Computed values

Q: What does r²SCAN+rVV10 give for the (100) surface plane of orthorhombic PdInSn2 intermetallic (Cmce, No. 64)?
A: The work function is 4.7 eV.

Q: What does DFT (r2SCAN) give for the (100) surface of DyNi4Si (Cmmm) (no spin)?
A: The work function is 4.0 eV.

Task: estimate the r²SCAN, at 300 K with vibrations result for monoclinic sodium tantalum oxide (NaTa3O8) (P21/c, No. 14).
Answer: volume at 300 K with vibrations by r2SCAN 12.21 Å³ per atom
In the lab, NaTa3O8 (Ibam) shows a volume of 11.05 Å³/atom (diffraction).

Task: estimate the DFT (r2SCAN) result for tetragonal GdSeF (P4/nmm, No. 129).
Answer: net magnetic moment 0.0 μB per atom

Task: estimate the r²SCAN, from the Fermi surface result for alpha-WB.
Answer: mean plasma frequency 5.90 eV

Q: What does hybrid DFT (HSE06) give for Cd5SeS4 (R3m)?
A: The theoretical least direct gap is 1.67 eV, the density is 4.88 g/cm³ and the energy above competing phases is 7 meV/atom.

Task: estimate the r²SCAN+rVV10 result for cubic lithium palladium antimonide (Li3Pd4Sb) (Im-3m, No. 229).
Answer: volume 14 Å³ per atom

Q: What does Meep, on r²SCAN with the gap of HSE06 give for orthorhombic cobalt aluminum oxide (Co2AlO4) (Imma, No. 74)?
A: The wire-grid extinction ratio at 365 nm is 5.2 dB and the wire-grid transmittance at 365 nm is 87 %.

Q: What does r²SCAN0 give for Ba3TiO5 (I4/mcm)?
A: The theoretical band gap is 5.2 eV.

Q: What does r²SCAN+rVV10 give for orthorhombic Sc5SbSe4 (Immm, No. 71)?
A: The shear modulus is 46 GPa and the Young's modulus is 117 GPa.

Task: estimate the DFT (r2SCAN) result for δ-Pd2Al3 (P-3m1).
Answer: formation energy -0.8 eV per atom

Q: What does hybrid DFT (HSE06) give for rhombohedral CaUO4?
A: The net magnetic moment is 0.0 μB per atom.

Task: estimate the r²SCAN+rVV10 result for tetragonal Hg2GeSe4 (I-4, No. 82).
Answer: formation energy -0.3 eV per atom

Q: What does r²SCAN+rVV10 give for β-Ga2Se3 (Cc, No. 9)?
A: The net magnetic moment is 0.0 μB per atom.

Q: What does hybrid DFT (HSE06) give for monoclinic ordered CuGa0.5Al0.5TeS (C2, No. 5)?
A: The theoretical band gap is 1.6 eV.

Q: What does DFT (r2SCAN) give for cubic hafnium tungsten nitride (HfW3N4) (Pm-3m, No. 221)?
A: The width of the hyperbolic range of photon energy is 0.00 eV, the chroma C* is 15, the lightness L* is 90, the redness a* is 5, the yellowness b* is 15 and the least plasma energy over polarisations is 7.54 eV.